Simulation summary

compound, symmetry, system, theory, remark, result, measured
CaCdZnO3, P3m1, -, SevenNet-l3i5 (machine-learned potential), -, mean atomic volume 15.8 Å3/atom, -
In4Al2B2Sb3As5, Pm, -, PET-OMAD-S+D3(BJ) (machine-learned potential), -, formation enthalpy 0.08 eV atom⁻¹, -
BiScO3, I4/mcm, -, DFT-r2SCAN, -, theoretical energy gap 1.29 eV, -
ZnO, -, isolated sheet, DFT-PBE, -, theoretical energy gap 0.67 eV, -
InVC2, R3m, +1.5% biaxial strain in the (11-20) plane, DFT-PBEsol, -, lattice parameter a 3.431 Å; c 16.54 Å; density ρ 5.689 g/cm³; average nearest-neighbour interatomic distance 1.950 Å; shortest bond length from V to its first coordination sphere 1.799 Å; longest V bond length in the first coordination shell 2.039 Å, -
MgZn2O3, P3m1, "P3m1 ordered phase, 17% dissimilar pairs", PBE0, -, theoretical energy gap 3.52 eV, "MgZn2O3 (alloy, P63mc): band gap 3.99 eV (film, optical transmission)"
CaPt, P213, -, PET-MAD-S 1.6 (machine-learned potential), -, lowest optical-branch frequency at the BZ center (negative for an imaginary mode) -25.99 cm⁻¹, -
CuCNO, R3m, -, B3LYP, -, theoretical min. direct gap 4.326 eV, -
inverse spinel CdIn2O4, Imma, +0.75% (001) biaxial strain, DFT-PBEsol, -, strain energy 0.558 meV per atom; mean in-plane stress σ_∥ (positive = tensile) 0.972 GPa, -
In2AlAs3, Imm2, fixed In2GaAs3 cell, HSE03, -, theoretical min. direct gap 0.978 eV, -
h-BN, P63/mmc, -1% uniaxial strain along [11-20], GFN1-xTB (tight binding), -, strain energy 2.255 meV per atom; uniaxial tensile stress (negative in compression) -7.927 GPa, -
WC-type NbN, P-6m2, +2.25% (0001) biaxial strain, SCAN, -, mean atomic volume 11.2 Å3/atom, unstrained NbN (P-6m2): volume 10.44 Å³/atom (diffraction)
MoSiAs, P4/nmm, -, DFT-r2SCAN, -, mean atomic volume 15.4 Å3/atom, -
NaPtInPb, F-43m, -, PET-OMat-S (machine-learned potential), -, G_VRH 12.98 GPa; VRH Young's modulus 36.42 GPa; c11 72.26 GPa; c12 57.55 GPa; c44 18.98 GPa; Poisson's ratio (Hill) 0.403, -
SnSiO3, R32, -, DFT-r2SCAN, doubtful: it includes the strain energy of another functional's geometry, formation enthalpy -1.77 eV atom⁻¹, -
MoRe, Pm-3m, at 16 GPa, DFT-PBE, -, mean atomic volume 14.7 Å3/atom, -